Calculated properties

## MnAgCuAl (F-43m, No. 216), -2% biaxial strain in the (001) plane
LDA results
net magnetic moment: 0.9 μB/atom

## RbPrS2 (R-3m, No. 166), +1.5% biaxial strain in the (0001) plane, other dimensions held
PBEsol+U+SOC results
remark: doubtful: the run may have ended in a false, metastable or unconverged electronic or spin state
net magnetic moment: 0.5 μB/atom

## Sr2Cu2CoO2Se2 (I4/mmm)
LDA results
net magnetic moment: 0.2 μB/atom

## NiTi (P31m, No. 157), -1% uniaxial strain along [0001]
r²SCAN results
net magnetic moment: 0.2 μB/atom

## LiMgPdSn-type MnFeCoGa
LAK results
net magnetic moment: 1.8 μB/atom
observed: saturation moment per atom 0.8025 μB (5 K, SQUID magnetometry)

## MnRhCl6 (C2), spins up-up-down
BEEF-vdW results
net magnetic moment: 0.2 μB/atom

## Cs2LiVI6 (P-3m1, No. 164), +3% uniaxial strain along [0001], other dimensions held
vdW-DF2 results
net magnetic moment: 0.2 μB/atom

## nickel (Ni) (Fm-3m, No. 225), -1.5% uniaxial strain along [111]
r²SCAN results
net magnetic moment: 0.7 μB/atom
observed: unstrained Ni (Fm-3m): saturation moment per atom 0.6 μB (bulk)

## Co2Pt7 (P-31m, No. 162), on the lattice of Rh2Pt7
MS-PBEl results
net magnetic moment: 0.6 μB/atom

## V5MoFe4 (P4/mmm, No. 123)
r²SCAN results
remark: doubtful
net magnetic moment: 0.3 μB/atom

## PuH3 (P63/mmc)
HSE results
net magnetic moment: 1.2 μB/atom

## HfCrNb2C4 (C2/m, No. 12)
GGA-PBEsol results
net magnetic moment: 0.2 μB/atom

## TaNbRuCo3 (R3m, No. 160), +0.8% biaxial strain in the (11-20) plane
r²SCAN results
remark: doubtful
net magnetic moment: 0.8 μB/atom

## Mn2Fe2PdPt5Ni6 (Fmm2, No. 42)
r²SCAN results
net magnetic moment: 1.3 μB/atom

## LaCoZn6 (P4/mmm)
r²SCAN results
remark: not the ground state; doubtful
net magnetic moment: 0.2 μB/atom

## Zn2CrO4 (C2/c)
N12 results
net magnetic moment: 0.3 μB/atom

## V3CoGaTe8 (R3m)
TM results
remark: doubtful: the cell's symmetry or starting geometry may have kept it from a lower structure
net magnetic moment: 0.4 μB/atom

## FePdP (P4/nmm)
rVV10 results
net magnetic moment: 0.0 μB/atom

## Co3Pt8 (C2/m), on the lattice of Co3Ni8
r²SCAN results
net magnetic moment: 0.6 μB/atom

## Rh5Co (P-3m1, No. 164), +0.5% biaxial strain in the (0001) plane
r²SCAN results
net magnetic moment: 0.5 μB/atom

## FeIrPtGa (F-43m, No. 216), on the lattice of FeIrNiGa
GGA-PBEsol results
net magnetic moment: 0.8 μB/atom

## BiNi2GaO6 (R3, No. 146), -3.6% biaxial strain in the (11-20) plane
HSE results
net magnetic moment: 0.2 μB/atom

## Co12PdRu3 (P-6m2, No. 187)
LDA results
net magnetic moment: 1.0 μB/atom

## B20 chromium monogermanide (P2_13, No. 198), +1.5% uniaxial strain along [111]
GGA-PBEsol results
net magnetic moment: 0.4 μB/atom